DFT results

crystal	symmetry	case	method	result	measured
TaNbN2	Pmm2, orthorhombic	(001) in-plane biaxial strain of +1%	DFT-PBEsol	a 2.893 Å; b-axis length 2.960 Å; unit-cell parameter c 5.046 Å; volumetric mass density 11.60 g/cm^3; mean nearest-neighbour (NN) spacing 2.219 Å; min. Ta–1NN distance 2.205 Å	-
CdHgBe2S4	P3m1	-	DFT-PBE	a 3.785 Å; unit-cell parameter c 12.88 Å; volumetric mass density 4.771 g/cm^3; mean nearest-neighbour (NN) spacing 2.223 Å	-
TiV3O8	Pmm2, orthorhombic	-	DFT-PBE	a 6.489 Å; b-axis length 6.500 Å; unit-cell parameter c 5.791 Å	-
Ag5InAsO6	P312, trigonal	(0001) in-plane biaxial strain of +0.5%	DFT-PBEsol	a 5.593 Å; unit-cell parameter c 6.359 Å; volumetric mass density 7.953 g/cm^3; mean nearest-neighbour (NN) spacing 2.054 Å; min. In–1NN distance 2.188 Å; longest In bond length in the first coordination shell 2.188 Å	-
Ta7Fe3B8	P6/mmm, hexagonal	-	DFT-PBE	a 8.302 Å; unit-cell parameter c 3.306 Å	a = 8.279, c = 3.293 Å (hexagonal Nb7Fe3B8 type, powder X-ray diffraction)
ScAl3N4	Pm-3m, cubic	4 GPa	DFT-PBE	a 4.192 Å; volumetric mass density 4.100 g/cm^3; mean nearest-neighbour (NN) spacing 2.096 Å; min. Sc–1NN distance 2.096 Å; longest Sc bond length in the first coordination shell 2.096 Å; relative volume change -1.677 %	-
WVO4	I-4m2, tetragonal	5 GPa	DFT-PBEsol	a 3.848 Å; unit-cell parameter c 8.067 Å; volumetric mass density 8.309 g/cm^3; mean nearest-neighbour (NN) spacing 1.924 Å	-
dimanganese arsenide (Mn2As)	P4/nmm, tetragonal	ferromagnetic	DFT-PBEsol	a 3.555 Å; unit-cell parameter c 6.250 Å; volumetric mass density 7.771 g/cm^3; mean nearest-neighbour (NN) spacing 2.407 Å	Mn2As (Cu2Sb type, P4/nmm): a = 3.76, c = 6.27 Å